Calculated properties

NaZnZr2F11 (C2/m, #12) / r²SCAN / volume 14 Å³ per atom [measured: volume 13.96 Å³/atom (293 K, diffraction)]
CsK2BO3 (Pmmn) / r²SCAN / volume 18 Å³ per atom
Hf9Ta3Re2 (P63/mmc) / r²SCAN / volume 21 Å³ per atom
SrMn3O6 (C2, #5) / r²SCAN / volume 13 Å³ per atom
LiWS2 (P-1, #2) / r²SCAN / volume 15 Å³ per atom
NaAgHfF6 (P-6, #174) / r²SCAN / volume 12 Å³ per atom
Sc3Te (Pm-3n, #223) / PBE / volume 23 Å³ per atom
Na2AuH6 (Fm-3m) / r²SCAN / volume 11 Å³ per atom
RbBiF6 (R-3, #148) / r2SCAN+rVV10 / volume 16 Å³ per atom [measured: volume 16.93 Å³/atom (diffraction)]
CsMnBrCl3 (Cmcm) / r2SCAN+U+rVV10 / volume 30 Å³ per atom
AcCoO3 (R-3c) / r2SCAN+U / volume 12 Å³ per atom
Li2LaAs2 (I4/mmm) / PBE / volume 20 Å³ per atom
Mg2CrH8 (I-42m, #121) / PBEsol / volume 7 Å³ per atom
TmPt4In (F-43m, #216) / r²SCAN / volume 18 Å³ per atom
CsNaS (P4/nmm) / HSE06 / volume 30 Å³ per atom [measured: volume 30.43 Å³/atom (diffraction)]
CsTlHgSe2 (Pmc21, #26) / r2SCAN+rVV10 / volume 33 Å³ per atom
Pt2CuZn (Fm-3m, #225) / r²SCAN / volume 14 Å³ per atom
Eu(OH)Cl (P63mc, #186) / r2SCAN+rVV10 / volume 18 Å³ per atom
Li2NiBN (Cmcm, #63) / PBE / volume 10 Å³ per atom
Zr5AlSn2 (I4/mcm, #140) / r²SCAN / volume 22 Å³ per atom
MnSb2 (I4/mcm, #140) / PBE / volume 21 Å³ per atom
Rb3TaSe4 (R3c, #161) / PBE / volume 38 Å³ per atom
PbV3O6(PO4) (P21/c) / r2SCAN+U / volume 13 Å³ per atom
Cu2ZnS2 (I-42d, #122) / r2SCAN+rVV10 / volume 18 Å³ per atom